How well do first-principles methods describe Cr2P4O13 (P21/c)?

### Volume
| source | value | notes |
|---|---|---|
| r²SCAN+U | 11.93 Å³/atom | calculated |
| expt. | 11.81 Å³/atom | diffraction |